{"formula": "Th6Mn23-type Co23Hf6", "xc": "r2SCAN meta-GGA", "modulus of rigidity (G) [GPa]": 93, "Young's modulus of elasticity [GPa]": 238}
{"formula": "TiAu3Te4", "sg": "P-43m", "xc": "r2SCAN+rVV10", "atomic volume [Å³/atom]": 29.1}
{"formula": "Ti2NdLiO6", "sg": "Pmc21", "xc": "HSE06 hybrid DFT", "remark": "4f moments left out", "net magnetization [μB/atom]": 0.00}
{"formula": "PdNd2O4", "sg": "Cmce", "case": "(111) surface", "xc": "r2SCAN meta-GGA", "surface energy [J m⁻²]": 1.23}
{"formula": "OsW2B2", "sg": "Pnnm", "case": "(221) surface", "xc": "r2SCAN meta-GGA", "surface energy [J m⁻²]": 2.53}
{"formula": "CaCu2V2O8", "sg": "P21/c", "case": "(001) surface", "xc": "r2SCAN+U", "surface energy [J m⁻²]": 0.52}
{"formula": "Zr4Zn2S", "sg": "C2/m", "case": "(20-1) surface", "xc": "r2SCAN meta-GGA", "workfunction [eV]": 4.26}
{"formula": "Sc4SbS3", "sg": "P63/mmc", "case": "(10-13) surface", "xc": "r2SCAN meta-GGA", "surface energy [J m⁻²]": 0.93}
{"formula": "telluropalladinite (Pd9Te4)", "case": "(110) surface", "xc": "r2SCAN meta-GGA", "workfunction [eV]": 4.75}
{"formula": "rhombohedral Bi2Te3", "sg": "R-3m", "xc": "evGW0 from r2SCAN", "minimum direct band gap (evGW0) [eV]": 0.96, "observed": "smallest direct gap = 0.18 eV"}
{"formula": "Sr4Ba3O7", "sg": "Immm", "case": "neutral missing O atom (v_O)", "xc": "r2SCAN meta-GGA", "net magnetic moment of the vacancy supercell relative to the pristine supercell [μ_B]": 1}
{"formula": "CdCN2", "sg": "R-3m", "xc": "B3LYP", "atomic volume [Å³/atom]": 13.8, "observed": "volume = 13.10 Å³/atom (diffraction)"}
{"formula": "LiIr4Al3", "sg": "I4/mmm", "xc": "r2SCAN meta-GGA", "net magnetization [μB/atom]": 0.00}
{"formula": "ordered Mg0.75Cd0.25S", "sg": "P-43m", "case": "Cu replacing Mg (Cu_Mg)", "xc": "r2SCAN, against HSE06's band edges", "donor energy level below the bottom of the conduction band [eV]": 3.16, "acceptor energy level EA measured from the top of the valence band [eV]": 1.84, "depth of the deepest CTL from the closest band edge [eV]": 1.84, "defect emission peak energy [eV]": 1.59, "classical capture barrier [eV]": 1.86}
{"formula": "Al2Ca4N", "sg": "Cmmm", "xc": "r2SCAN meta-GGA", "crystal density [g/cc]": 2.27, "formation energy with respect to competing phases [meV atom⁻¹]": -6, "E_coh [eV/atom]": 3.48, "DOS at EF [per eV per atom]": 0.29}
{"formula": "Zr6ON", "sg": "R32", "xc": "DFT (PBEsol)", "modulus of rigidity (G) [GPa]": 65, "Young's modulus of elasticity [GPa]": 170}
{"formula": "Er2Ba3O5Cl2", "sg": "I4/mmm", "xc": "HSE06 hybrid DFT", "remark": "4f levels left out", "calculated direct band gap [eV]": 5.22}
{"formula": "HgPt7Ca2P3", "sg": "I-4m2", "xc": "r2SCAN meta-GGA", "modulus of rigidity (G) [GPa]": 47, "Young's modulus of elasticity [GPa]": 128}
{"formula": "KBiCu2S3", "sg": "P-1", "case": "neutral Bi vacancy, Bi-rich", "xc": "r2SCAN+rVV10", "formation energy [eV]": 1.58}
{"formula": "TiN", "xc": "r2SCAN, at 300 K with vibrations", "vibrationally corrected r²SCAN volume at 300 K [Å³/atom]": 9.58, "observed": "volume = 9.51 Å³/atom (diffraction)"}
{"formula": "ZnCd2S3", "sg": "Imm2", "xc": "r2SCAN meta-GGA", "optical dielectric constant calculated with r2SCAN": 5.50}
{"formula": "L21 MnPd2Sb", "xc": "r2SCAN meta-GGA", "minimum anti-site pair energy [eV]": 0.57}
{"formula": "Mo2VO6", "sg": "P42/mnm", "case": "(211) surface", "xc": "r2SCAN meta-GGA", "workfunction [eV]": 4.98}
{"formula": "RbCdN3O6", "sg": "R3", "xc": "r2SCAN+rVV10", "E_form [eV/atom]": -0.77}
{"formula": "InPd4As", "sg": "Pmc21", "xc": "r2SCAN meta-GGA", "modulus of rigidity (G) [GPa]": 23, "Young's modulus of elasticity [GPa]": 66}
{"formula": "Ag16Cd8ZrSi7S32", "sg": "Cm", "xc": "r2SCANh", "calculated fundamental gap including spin–orbit effects [eV]": 2.22, "crystal density [g/cc]": 4.54, "formation energy with respect to competing phases [meV atom⁻¹]": 12}
{"formula": "In3AsSe6", "sg": "P-1", "xc": "r2SCAN meta-GGA", "B0 [GPa]": 20}
{"formula": "Fe9Nb2Tm", "sg": "R-3m", "xc": "r2SCAN meta-GGA", "remark": "4f moments left out", "net magnetization [μB/atom]": 1.52}
{"formula": "Ga9Pd2Sr3", "sg": "Immm", "xc": "r2SCAN+rVV10", "crystal density [g/cc]": 6.61, "formation energy with respect to competing phases [meV atom⁻¹]": 59, "E_coh [eV/atom]": 3.57, "DOS at EF [per eV per atom]": 0.34}
{"formula": "Ga2AuTi", "sg": "P4/mmm", "xc": "r2SCAN meta-GGA", "atomic volume [Å³/atom]": 15.9}
{"formula": "ZnAgHf4", "sg": "P4/mmm", "case": "(001) surface", "xc": "r2SCAN meta-GGA", "remark": "on (001), next to Hf", "r2SCAN CH4(g) dissociative chemisorption barrier [eV]": 1.092, "energy of dissociatively adsorbed CH4 with adjacent fragments, using the r²SCAN functional [eV]": -0.22, "transition-state (TS) energy for CH4 splitting at the r2SCAN level [eV]": 1.09}
{"formula": "skutterudite Rh2Ge3S3", "case": "(31-42) surface", "xc": "r2SCAN meta-GGA", "surface energy [J m⁻²]": 1.16}